{"compound": "monoclinic KO2Cl", "space_group": "C2/c", "method": "DFT (PBEsol)", "formation energy [eV per atom]": -0.76}
{"compound": "tetragonal InBF4", "space_group": "I-42m", "method": "HSE06 hybrid DFT", "formation energy [eV per atom]": -2.66}
{"compound": "NaLaHfO4", "space_group": "P4/nmm", "method": "vdW-DF-cx", "remark": "doubtful: it includes the strain energy of another functional's geometry", "formation energy [eV per atom]": -3.24}
{"compound": "orthorhombic Sr3AsP", "space_group": "Pmmn", "method": "SevenNet-0 (machine-learned potential)", "formation energy [eV per atom]": -1.05}
{"compound": "Cr2MoRh9", "space_group": "P-3m1", "method": "optB88-vdW", "remark": "doubtful: it includes the strain energy of another functional's geometry", "formation energy [eV per atom]": -0.15}
{"compound": "tetragonal BeCu2SnTe4 (beryllium copper tin telluride)", "space_group": "I-4", "method": "SCAN+rVV10", "formation energy [eV per atom]": -0.19}
{"compound": "elpasolite LuNaCs2Cl6", "method": "LAK", "remark": "doubtful: it includes the strain energy of another functional's geometry", "formation energy [eV per atom]": -2.53, "experimental value": "formation enthalpy -2390 kJ/mol, or -2.48 eV/atom (ideal cryolite (elpasolite), cubic, single crystal, 298 K, solution calorimetry with thermochemical cycle)"}
{"compound": "Re2FeSn3", "space_group": "Cmmm", "method": "DFT-LDA", "formation energy [eV per atom]": 0.22}
{"compound": "Ti2RuMoN2", "space_group": "Imm2", "method": "DFT-LDA", "remark": "doubtful: it includes the strain energy of another functional's geometry", "formation energy [eV per atom]": -1.02}
{"compound": "monoclinic Cs3RbAu2Bi2 intermetallic", "space_group": "Pm", "method": "MACE-MPA-0 (machine-learned potential)", "remark": "doubtful: it relaxed to a cell whose proportions differ from the given one's by over 8%", "formation energy [eV per atom]": -0.44}
{"compound": "orthorhombic Ga4As3Bi", "space_group": "Amm2", "method": "r2SCAN meta-GGA", "formation energy [eV per atom]": -0.29}
{"compound": "rhombohedral Cd3SnTe4 (cadmium tin telluride)", "space_group": "R-3m", "method": "r²SCAN+rVV10", "remark": "doubtful: it includes the strain energy of another functional's geometry", "formation energy [eV per atom]": -0.38}
{"compound": "rhombohedral KIrS2 (potassium iridium sulfide)", "space_group": "R-3m", "method": "DFT (PBEsol)", "formation energy [eV per atom]": -0.47}
{"compound": "hexagonal In2Sr2PAs", "space_group": "P-6m2", "method": "r2SCAN meta-GGA", "formation energy [eV per atom]": -0.57}
{"compound": "cubic Na4BrCl3", "space_group": "Pm-3m", "method": "SOGGA", "formation energy [eV per atom]": -1.74}
{"compound": "monoclinic GaYSi2O7", "space_group": "C2", "method": "DFT (PBEsol)", "formation energy [eV per atom]": -2.87}